First-principles data

zirconium trisulphide (ZrS$_{3}$) [No. 11]
functional: B3LYP
remark: it relaxed far from the starting structure
E$_{form}$: -1.4 eV atom⁻¹
measured: formation enthalpy -619.8 kJ/mol (powder, assessed value from Chemical Thermodynamics of Zirconium)

NiYSb [No. 216]
functional: rev-vdW-DF2
E$_{form}$: -0.9 eV atom⁻¹

InPS$_{4}$ [No. 82]
functional: HSEsol
E$_{form}$: -0.5 eV atom⁻¹

Cu$_{2}$Mg Laves phase
functional: MS2
E$_{form}$: -0.1 eV atom⁻¹
measured: formation enthalpy -35 kJ/mol (by solution calorimetry in liquid aluminium)

inverse spinel cobalt gallate [No. 74]
functional: HSEsol
E$_{form}$: -1.9 eV atom⁻¹

B2 nickel monoaluminide [No. 221]
functional: MS2
E$_{form}$: -0.6 eV atom⁻¹
measured: formation enthalpy -118 kJ/mol, or -0.611 eV/atom

yttrium hypocarbide electride, lattice parameters and atomic positions from r2SCAN+rVV10
functional: RPA
E$_{form}$: -0.5 eV atom⁻¹

Sc2Co [I4/mcm]
functional: PET-OMat (a learned potential that was trained on PBE), at its own relaxed structure and not DFT's
E$_{form}$: -0.3 eV atom⁻¹
measured: formation enthalpy -80.09 kJ/mol, or -0.2767 eV/atom (powder, direct synthesis calorimetry)

zincblende beryllium telluride
functional: LAK
E$_{form}$: -0.4 eV atom⁻¹

Mg2GeSe4 [Pnma]
functional: r2SCAN
E$_{form}$: -1.0 eV atom⁻¹

Zn$_{2}$Ca [No. 74]
functional: revPBE
E$_{form}$: -0.3 eV atom⁻¹
measured: formation enthalpy -22.5 kcal/mol (298 K)

rocksalt thorium(IV) carbide
functional: vdW-DF-cx
E$_{form}$: -0.4 eV atom⁻¹
measured: formation enthalpy -126.4 kJ/mol (cubic, 298 K)

ZnLi$_{2}$Ge [No. 216]
functional: vdW-DF2
E$_{form}$: -0.3 eV atom⁻¹

Sn$_{3}$Hf$_{5}$ [No. 193]
functional: HSE06+D3
E$_{form}$: -0.6 eV atom⁻¹

beryllonite (NaBePO4) [P21/c]
functional: r2SCAN+rVV10
E$_{form}$: -2.7 eV atom⁻¹

pseudo-hollandite Cr$_{5}$TlSe$_{8}$
functional: SCAN
E$_{form}$: -0.8 eV atom⁻¹